Calculated properties

formula & space group & case & measured & functional & calculated energy gap [eV] \\
\hline
La2PdZnP2O2 & No. 115 & - & - & HSE06 & 0.00 \\
NbMoCu2Al4 & No. 5 & - & - & r2SCAN+SOC & 0.00 \\
SnGeTe3 & P-31m & -1% biaxial strain in the (0001) plane & - & rev-vdW-DF2 & 0.00 \\
Al3B2Sb3As2 & R3m & - & - & HSE06 & 0.00 \\
CuGeO3 & No. 14 & (001) plane strained biaxially by -1.5% & unstrained CuGeO3 (Pmma): optical gap 3.5 eV (roughly, at an unstated temperature, from the absorption edge) & r²SCAN & 0.00 \\
Sr4Sb2O & I4mm & - & - & HSEsol & 1.47 \\
Mg2CdZnO4 & No. 156 & - & - & vdW-DF-cx & 0.80 \\
MnRu2Ga & No. 166 & (10-10) plane strained biaxially by -1.5% & - & HSE12s & 0.00 \\